Volume: calculated and measured

Pb2UO2(PO4)2 (P-1). Calculations give 15.86 Å³/atom with HSE06 and 15.53 Å³/atom with r2SCAN. Measurements give 15.32 Å³/atom (diffraction) and 15.35 Å³/atom (diffraction).

TaCo2 (Fd-3m). Calculations give 12.67 Å³/atom with SevenNet-l3i5 (machine-learned potential), 11.91 Å³/atom with LDA, 12.63 Å³/atom with PBE, 12.14 Å³/atom with AM05 and 12.19 Å³/atom with PBEsol. Experiment gives 12.59 Å³/atom (diffraction).

CsGa3 (I-4m2). Calculations give 26.03 Å³/atom with r2SCAN, 27.21 Å³/atom with PET-OMat-S (machine-learned potential) and 27.24 Å³/atom with PBE. Measurements give 26.96 Å³/atom (diffraction).

Ce8Sb2S15 (I41cd). Calculations give 22.21 Å³/atom with LDA and 22.87 Å³/atom with PBEsol. Experiment gives 24.67 Å³/atom (293 K, diffraction).

C5H8N4O3 (P21). Calculations give 8.88 Å³/atom with r²SCAN+rVV10. In the lab it is 9.63 Å³/atom (295 K, diffraction).

La3PI3 (I4132). Calculations give 35.36 Å³/atom with r2SCAN and 34.53 Å³/atom with r²SCAN+rVV10. In the lab it is 34.27 Å³/atom (diffraction).

Pb4(BO3)2(SO4) (P21/c). Calculations give 15.05 Å³/atom with HSE06, 15.58 Å³/atom with PBE, 14.59 Å³/atom with PBEsol, 14.73 Å³/atom with r2SCAN and 15.08 Å³/atom with PBE0. Measurements give 14.55 Å³/atom (294 K, diffraction).

BaCeO3 (Pnma). Calculations give 16.74 Å³/atom with PBEsol, 17.53 Å³/atom with PET-OMat-S (machine-learned potential), 16.91 Å³/atom with HSE06, 17.42 Å³/atom with PBE and 17.15 Å³/atom with r2SCAN. In the lab it is 17.02 Å³/atom (298 K, diffraction), 17.11 Å³/atom (diffraction) and 17.01 Å³/atom (diffraction).

SrV2O(PO4)2 (Pnma). Calculations give 12.58 Å³/atom with r²SCAN+U. Experiment gives 12.43 Å³/atom (diffraction).

C2N2Se2 (P212121). Calculations give 20.27 Å³/atom with PET-OMat-S+D3(BJ) (machine-learned potential), 20.25 Å³/atom with rev-vdW-DF2 and 20.2 Å³/atom with r²SCAN+rVV10. Experiment gives 21.17 Å³/atom (125 K, diffraction).

Se (P3121). Calculations give 24.37 Å³/atom with PBE+D4+SOC, 22.86 Å³/atom with PBEsol+D4, 24.01 Å³/atom with PBEsol, 24.3 Å³/atom with PBE+D4 and 22.92 Å³/atom with LDA. Experiment gives 26.10 Å³/atom (diffraction), 27.26 Å³/atom (diffraction) and 27.10 Å³/atom (diffraction).

Ag2Hg2Te3O12 (P21/c). Calculations give 13.92 Å³/atom with r2SCAN and 14.22 Å³/atom with HSE06. In the lab it is 13.68 Å³/atom (295 K, diffraction).